monoclinic Ni4WTi (100) surface (space group C2/m, monoclinic), 11.7 Å film / DFT-PBE / surface energy 2.48 J/m2
trigonal Si3CGe2 (space group P3m1, trigonal), neutral C-on-Si antisite (C_{Si}) (next to 4 Ge), 24-atom cell / DFT-PBEsol / mean outward relaxation of the nearest neighbours around the defect -0.269 angstrom / largest host-atom relaxation distance 0.325 angstrom
Pb3Sn2GeP6 (space group P31m) / r²SCAN+D3(BJ) / average electron effective mass 0.33 m0
diamond-cubic Ge (space group Fd-3m) / PET-MAD-S 1.6 (machine-learned potential) / average volume per atom 23.0 Å³ per atom [experiment: volume = 22.64 Å³/atom (298 K, diffraction)]